BaCu3GaS4 (P3221): theory against experiment

### Band gap
| source | value | notes |
|---|---|---|
| measured | 2.2 eV | UV-vis diffuse reflectance |
| r²SCAN | 1.48 eV | calculated |
| HSE06 | 2.36 eV | calculated |